At the HSE06@PBE level, MgZnO2 (P3m1) shows a computed min. direct gap of 3.703 eV. As measured, MgZnO2 (alloy, P63mc) has a band gap of 4.5 eV (film).

At the HSE06@PBE level, beta-Si<sub>3</sub>N<sub>4</sub> (+1.5% biaxial strain in the (0001) plane) shows a computed min. direct gap of 6.001 eV. When unstrained Si3N4 (cubic spinel, Fd-3m) is measured, the band gap is 4.8 eV (powder, soft X-ray absorption and emission spectroscopy).

According to HSE06+D3(BJ)-ATM, TiSiO4 (C2) (+2% biaxial strain in the (001) plane, other dimensions held) has a computed min. direct gap of 5.408 eV.

At the GW (G₀W₀@PBE) level, BN (Fmm2) (+0.75% biaxial strain in the (010) plane) shows a computed min. direct gap of 6.142 eV. As measured, BN (hexagonal (layered), P63/mmc) has a smallest direct gap of 6.42 eV (film, 300 K, photocurrent excitation spectroscopy).

According to PBEsol, In<sub>3</sub>P<sub>2</sub>As (Cc) has a computed min. direct gap of 0.226 eV.

According to PBE0@PBE, Ca<sub>4</sub>HfN<sub>4</sub> (calcium hafnium nitride) (P-1) (+2% biaxial strain in the (100) plane, other dimensions held) has a computed min. direct gap of 2.948 eV.

According to r2SCAN+rVV10, Pb<sub>2</sub>SbTaO<sub>6</sub> (Amm2) has a computed min. direct gap of 1.110 eV.

At the PBEsol level, NaLiTa<sub>2</sub>O<sub>4</sub> (sodium lithium tantalum oxide) (P-3m1) (-0.8% biaxial strain in the (0001) plane) shows a computed min. direct gap of 1.935 eV.

According to HSE06@PBE, Na<sub>2</sub>CaSnO<sub>4</sub> (sodium calcium tin oxide) (C2/m) (+1.6% biaxial strain in the (010) plane) has a computed min. direct gap of 3.630 eV.

At the HSE06 level, ZnO (zinc oxide) (P4/mmm) shows a computed min. direct gap of 3.780 eV. When ZnO (P63mc) is measured, the band gap is 3.37 eV (powder, 10 K, photoluminescence).

According to HSE06@PBE, an isolated sheet of GaIn<sub>2</sub>Sb<sub>3</sub>S<sub>9</sub> has a computed min. direct gap of 1.914 eV.

According to LDA, cubic PbRbI<sub>3</sub> (Pm-3m) has a computed min. direct gap of 0.917 eV.